Computed values

[HSE06] GaTeY₂ (space group Cmcm): calculated E_gap = 0.0 eV
[HSE06] CsGdSiS4 (space group P212121): calculated smallest direct band-gap energy Eg,dir = 3.96 eV
[DD-RSH-CAM with spin-orbit coupling] wurtzite cadmium selenide: calculated E_gap = 2.0 eV; vs experiment: band gap = 1.75 eV (298 K)
[r²SCAN+rVV10] AsNd₅Te₄ (space group I4/mmm) (remark: 4f levels left out): calculated E_gap = 0.0 eV
[r²SCAN] GeSe₂ (germanium diselenide) (space group I-42d): density = 4.53 g cm⁻³, ΔE vs. competing phases = 5 meV/atom, energy of cohesion = 3.29 eV atom⁻¹; vs experiment: GeSe2 (amorphous): density = 4.16 g/cm³ (293 K); GeSe2 (phase not stated): cohesive energy = 3.14 eV per atom (heats of formation)
[phonons alone in r²SCAN, at 300 K] Hf₃NZr (space group Pm): electron mean free path λ at 300 K (r2SCAN) = 6.8 nm
[r²SCAN+rVV10] Ir₃Ni (space group I4/mmm), (112) surface plane: surface energy σ = 2.8 J/m^2
[r²SCAN] Pd₅Se₄ (space group P2₁/c): density = 8.32 g cm⁻³, ΔE vs. competing phases = 31 meV/atom, energy of cohesion = 3.73 eV atom⁻¹, density of states at the Fermi level = 0.39 per eV per atom
[r²SCAN+U] In3VO6 (space group R-3): calculated Kane energy EP of the lowest direct interband transition = 0.00 eV, calculated absorption onset relative to the band gap = 1.09 eV, birefringence at 589 nm = 0.017, refractive index n (λ = 589 nm) = 2.18
[HSE06] Ta₂O₅ (tantalum pentoxide) (space group C2): calculated smallest direct band-gap energy Eg,dir = 4.42 eV; vs experiment: Ta2O5 (Amm2): band gap = 4.0 eV (powder, diffuse reflectance)
[r²SCAN] orthorhombic IrO₃Sr: minimum plasma energy over polarizations = 2.11 eV, plasma frequency anisotropy ωp,mid/ωp,max along the principal axes = 0.98, α_sol (flat surface) = 66 %, T_vis (daylight, 200 nm thick film) = 0.00 %, quasi-static Q_LSPR (−ε1/ε2) at 555 nm = 0.00, reflectance at 555 nm = 34 %
[r²SCAN+rVV10] O₇P₄S (space group P-1): formation energy = -1.7 eV atom⁻¹
[r²SCAN+rVV10] LiGaO₂ (lithium gallate) (space group Pna2₁), (120) surface plane: surface energy σ = 1.6 J/m^2
[r²SCAN+rVV10] Cu₂In₂La (space group C2/m), (40-1) surface plane: workfunction = 3.9 eV
[r²SCAN] B₂OsTb (space group Pnma): density = 12.32 g cm⁻³, ΔE vs. competing phases = -8 meV/atom, density of states at the Fermi level = 0.38 per eV per atom
[r²SCAN] F₆FeZr (space group R-3): formation energy = -3.4 eV atom⁻¹
[r²SCAN] Mo₂O₈ScTl (space group P-3m1): V/N = 18 Å^3/atom
[Boltzmann equation in the hybrid HSE06, with Mg's mass set to 112] Lu₂MgTe₄ (space group Fd-3m), temperature: 300, mass of: Mg, mass: 112.0: ⟨κl⟩ (300 K, BTE, HSE06, one element assigned a different mass) = 2.81 W m⁻¹ K⁻¹, maximum directional κ_lat at T = 300 K from the phonon BTE with HSE06 force constants and an artificial mass for one element = 2.81 W m⁻¹ K⁻¹, smallest principal value of the HSE06 BTE lattice thermal conductivity tensor at 300 K with the mass of one element artificially altered = 2.81 W m⁻¹ K⁻¹, κph along the most conductive direction divided by κph along the least conductive at 300 K (Peierls–Boltzmann equation, HSE06, one element's mass artificially changed) = 1.00, isotopically pure κ_lat at 300 K (orientational average, phonon BTE, HSE06, mass substitution on one element) = 2.83 W m⁻¹ K⁻¹, HSE06-BTE average phonon linewidth normalized by frequency at 300 K with mass substitution on one element = 1.45 %
[r²SCAN+U] BaO₅Y₂Zn (space group Pnma), spin polarization neglected: density = 6.14 g cm⁻³
[r²SCAN] CaCuRh (space group Pnma): V/N = 18 Å^3/atom
[r²SCAN+rVV10] C₄N₃Zr₈ (space group P4₃32): width of the hyperbolic energy window = 0.00 eV, C* value in CIELAB colour space = 17, color coordinate L* = 71, a* (+ red, − green) = 15, b* = 7, minimum plasma energy over polarizations = 2.61 eV
[r²SCAN] Ti10HgPbSb4 (space group I422): modulus of rigidity (G) = 63 GPa, E-modulus = 160 GPa
[r²SCAN] Au₂V₃ (space group I4/mmm): largest atom-resolved magnetic moment = 1.50 μ_B, saturation magnetisation μ_0M_s = 0.00 T, spin polarization ratio at the Fermi energy (absolute value) = 0.00 %, E(lowest non-FM order) − E(FM) = -62 meV per magnetic atom
[HSE06 with independent particles] LiSbSr (space group Pnma): independent-particle optical dielectric constant from the HSE06 band structure = 8.42, absorption coefficient α at λ = 193 nm from the HSE06 band structure = 122.32 per μm
[r²SCAN+rVV10] BiSc₂Se (space group R-3m): V/N = 23 Å^3/atom
[linear response in PBEsol] In₃O₆Si (space group R-3): electron-phonon coupling parameter λel-ph = 0.55
[r²SCAN+U] CoLaO₆Te (space group P-31c): density = 6.01 g cm⁻³, ΔE vs. competing phases = -56 meV/atom
[r²SCAN] calcio-olivine (dicalcium silicate): phonon thermal conductivity κph in the direction where it is highest, from the Boltzmann equation with r2SCAN at 300 K = 8.92 W m⁻¹ K⁻¹
[r²SCAN+rVV10] alpha-BaZr(PO4)2 (space group C2/m): magnetic moment = 0.0 μB per atom
[derived from AMSET without the carriers' screening of phonons (r²SCAN's bands fitted to HSE06's, with spin-orbit coupling), and from the phonons' Boltzmann equation (r²SCAN+rVV10)] BaSrMgP2 (space group Cmc21): ZT_max (n-type, T = 900 K, κph scaled from 300 K) = 0.54
[r²SCAN+rVV10] O₈SnZr₃ (space group P-43m): magnetic moment = 0.0 μB per atom
[r²SCAN+rVV10] AsBiHg (space group R3m): bulk modulus B0 = 21 GPa